{"compound": "Rh4Nb4SbAs3", "space_group": "P-43m, #215", "method": "MACE-MPA-0 (machine-learned potential)", "arithmetic mean of the Voigt and Reuss shear moduli [GPa]": 30.10, "aggregate Young's modulus Y (VRH) [GPa]": 85.16, "single-crystal elastic constant C11 [GPa]": 203.2, "single-crystal elastic constant C12 [GPa]": 147.2, "single-crystal elastic constant C44 [GPa]": 31.58, "Poisson's ratio (Hill)": 0.414}
{"compound": "AgTaTe3", "space_group": "Cmcm", "method": "PBEsol", "density of states within about 0.2 eV of the Fermi energy [states/eV per atom]": 0.214, "arithmetic mean of the Voigt and Reuss shear moduli [GPa]": 30.77, "aggregate Young's modulus Y (VRH) [GPa]": 80.24, "Poisson's ratio (Hill)": 0.304, "polycrystalline P-wave velocity [km/s]": 3.490, "transverse acoustic velocity v_T in polycrystalline form [km/s]": 1.852}
{"compound": "Fr2ZnH4", "space_group": "I4/mmm", "method": "r²SCAN", "direction-averaged hole mass m_h (harmonic mean) [mₑ]": 1.165}
{"compound": "Au3Cu5", "space_group": "Cmmm", "method": "PET-MAD-S 1.6 (machine-learned potential)", "E_form [eV atom⁻¹]": 0.0}
{"compound": "FeBaO3", "space_group": "Pm-3m, #221", "system": "-2.25% biaxial strain in the (001) plane", "method": "PBEsol", "mean atomic volume [Å³/atom]": 11, "measured": "unstrained FeBaO3 (R3m): volume 13.08 Å³/atom (293 K, diffraction)"}
{"compound": "ZnHgSe2", "space_group": "Pna21, #33", "method": "MACE-MPA-0 (machine-learned potential)", "E_form [eV atom⁻¹]": -0.5}
{"compound": "SnCsH", "space_group": "P21/m, #11", "method": "r²SCAN", "remark": "without LO-TO splitting", "top zone-centre optical mode [cm^-1]": 1546}
{"compound": "PtBiTe", "space_group": "Pmn21", "system": "+2.4% uniaxial strain along [001]", "method": "PBEsol", "density of states within about 0.2 eV of the Fermi energy [states/eV per atom]": 0.537, "strain energy E_s [meV per atom]": 4.284, "σ_uniaxial (tensile > 0) [GPa]": 2.160}